DFT results

cubic SbO2 (Fm-3m) by PBE+D3 => mean atomic volume 12.2 Å^3/atom [measured: SbO2 (Pna21): volume 12.83 Å³/atom (diffraction)]
B1 YSe, -3% biaxial strain in (001), no Poisson relaxation by MACE-MPA-0 (machine-learned potential) => E(ε) − E(0) 31.61 meV per atom, mean in-plane stress σ_∥ (positive = tensile) -7.654 GPa
trigonal Mo2S2SeTe (P3m1) by PBE+D3(BJ) => reciprocal of the direction-averaged inverse hole effective mass 0.985 m₀
CuF (P63mc) by HSE06 => calculated E_gap 1.61 eV
tetragonal lead titanium tin oxide (Pb2TiSnO6) (I4mm), -1% uniaxial strain parallel to [100] by PBEsol => unit-cell parameter c 8.120 angstrom, volumetric mass density 8.723 g cm⁻³, average distance from each atom to its closest neighbor 2.072 angstrom, minimum first-shell distance around Ti 1.874 angstrom, first-shell Ti bond distance (max.) 2.071 angstrom, average lateral strain 0.321 %
monoclinic sodium iron nickel oxide (Na4FeNi3O8) (C2/m) by PBE+U => a 10.33 angstrom, unit-cell edge length b 6.100 angstrom, unit-cell parameter c 6.416 angstrom, lattice angle β of the conventional cell 123.7 °
trigonal Ge2Ga2Te5 (P-3m1), +2.4% biaxial strain in (0001), no Poisson relaxation by LDA => mean in-plane stress σ_∥ (positive = tensile) 2.522 GPa
monoclinic ordered Cd0.75Zn0.25Te (Cm), +3% biaxial strain in (001), no Poisson relaxation by PBEsol => electron effective mass 0.05 m₀